DFT results

AlHf2VO8 (space group I-4), neutral O vacancy (next to 1 Al), 24-atom cell | PBE | calculated widest gap near the Fermi level 1.604 eV | calculated gap between filled and empty levels 0.156 eV
barium ditelluride (space group I4/mcm) | PBE+D4 | calculated widest gap near the Fermi level 0.287 eV | calculated gap between filled and empty levels 0.287 eV
lithium arsenide (space group Fm-3m) | r2SCAN | calculated widest gap near the Fermi level 1.612 eV | calculated gap between filled and empty levels 1.612 eV
ordered Sn0.75Ge0.25O2 (space group Pmmm), neutral V_{O} center (site 1 of 4), calculated in a cell of 24 atoms | HSE06@PBE | calculated widest gap near the Fermi level 1.966 eV | calculated gap between filled and empty levels 1.966 eV
ordered Ga0.25Al0.75P (space group Pmn2_1) | revTPSS | calculated widest gap near the Fermi level 1.430 eV | calculated gap between filled and empty levels 1.430 eV
SSeW (space group P-3m1) | HSE06 | calculated widest gap near the Fermi level 1.291 eV | calculated gap between filled and empty levels 1.291 eV [experimental value: SSeW (P3m1): optical gap 1.9 eV (film, 1 layer, 0 K, photoluminescence)]
Ge5Si (space group I-4m2), neutral Ge_{Si} center, calculated in a cell of 30 atoms | PBE | calculated widest gap near the Fermi level 0.327 eV | calculated gap between filled and empty levels 0.327 eV
BiScO3 (space group R3c) | B3LYP | calculated widest gap near the Fermi level 4.696 eV | calculated gap between filled and empty levels 4.696 eV
AlAs (space group Cmc21), Ga substituting for Al, under -1% of biaxial strain in the (10-10) plane, 1 in 16 | HSE06@PBE | calculated widest gap near the Fermi level 2.163 eV | calculated gap between filled and empty levels 2.163 eV [experimental value: undoped AlAs (F-43m): band gap 2.17 eV (indirect, approximate)]
InAlN2 (space group P3m1), neutral Al-on-In antisite, 36-atom cell | LDA | calculated widest gap near the Fermi level 1.280 eV | calculated gap between filled and empty levels 1.280 eV [experimental value: Al0.5In0.5N (alloy, wurtzite, P63mc): optical gap 2.56 eV (film, sputtered on sapphire, degenerate n-type 10^20-10^21 cm-3, Burstein-Moss shifted)]
ordered AlTe0.5Se0.5 (space group R3m), neutral Se_{Te} center, calculated in a cell of 52 atoms | PBE+D3(BJ) | calculated widest gap near the Fermi level 1.011 eV | calculated gap between filled and empty levels 1.011 eV
ordered Sc0.8In0.2N (space group C2/m) | LDA | calculated widest gap near the Fermi level 0.657 eV | calculated gap between filled and empty levels 0.657 eV
NaLiNb2O6 (space group R3), neutral Li-on-Na antisite, 40-atom cell | HSE06@PBE | calculated widest gap near the Fermi level 5.196 eV | calculated gap between filled and empty levels 5.196 eV
CdInAlO4 (space group Cm), neutral In vacancy, under -1.6% of biaxial strain in the (11-20) plane (on the ordered crystal's own axes), 28-atom cell | HSE06 | calculated widest gap near the Fermi level 1.563 eV | calculated gap between filled and empty levels 0.169 eV | net spin moment of the cell 3 μB | largest spin moment on one atom 0.490 μB
HfSSe, Bi substituting for Hf in a sheet, 14.3% Bi | HSEsol | calculated widest gap near the Fermi level 1.878 eV | calculated gap between filled and empty levels 0.000 eV
paraelectric antimony sulfide iodide, Sn_{Sb} center, 1 in every 8 substituted | r2SCAN+D3(BJ) | calculated widest gap near the Fermi level 1.425 eV | calculated gap between filled and empty levels 0.000 eV [experimental value: undoped SbSI (paraelectric, Pnma): optical gap 1.95 eV (300 K, optical absorption edge)]
MgO8W2Zn (space group P2), vanadium-on-tungsten substitution (site 1 of 2), 1 in every 8 substituted | HSE06 | calculated widest gap near the Fermi level 3.282 eV | calculated gap between filled and empty levels 0.211 eV | net spin moment of the cell 1 μB | largest spin moment on one atom 0.289 μB
S3SeSnTi (space group P3m1), neutral V_{Se} center, calculated in a cell of 24 atoms | LDA (remark: doubtful: the moment doesn't fit the electron count, so bands are partly filled on this k-mesh) | calculated widest gap near the Fermi level 0.254 eV | calculated gap between filled and empty levels 0.000 eV
GeO8Ti3 (space group C2/m) | WC | calculated widest gap near the Fermi level 1.399 eV | calculated gap between filled and empty levels 1.399 eV
HfSiC2 (space group P3m1) | PBE0 | calculated widest gap near the Fermi level 2.337 eV | calculated gap between filled and empty levels 2.337 eV
B2SbAs (space group P-4m2), neutral As-on-B antisite, 32-atom cell | HSE06 (remark: doubtful) | calculated widest gap near the Fermi level 0.325 eV
manganese(II) selenide (space group R-3m) | PBE | calculated widest gap near the Fermi level 0.597 eV | calculated gap between filled and empty levels 0.597 eV [experimental value: MnSe (NaCl type, Fm-3m): band gap 2.5 eV]
C2Na2Pd (space group P-3m1), Ag_{Pd} center, 1 in every 6 substituted | HSE06 | calculated widest gap near the Fermi level 1.084 eV | calculated gap between filled and empty levels 0.000 eV [experimental value: undoped C2Na2Pd (P-3m1): smallest direct gap 2.09 eV (powder, diffuse reflectance)]
SiGe (space group P1) | PBE0@PBE | calculated widest gap near the Fermi level 1.734 eV | calculated gap between filled and empty levels 1.734 eV [experimental value: Si0.5Ge0.5 (alloy, amorphous): optical gap 1.43 eV (film, hydrogenated a-Si,Ge:H, about 50 at.% Ge, magnetron sputtered, Tauc plot)]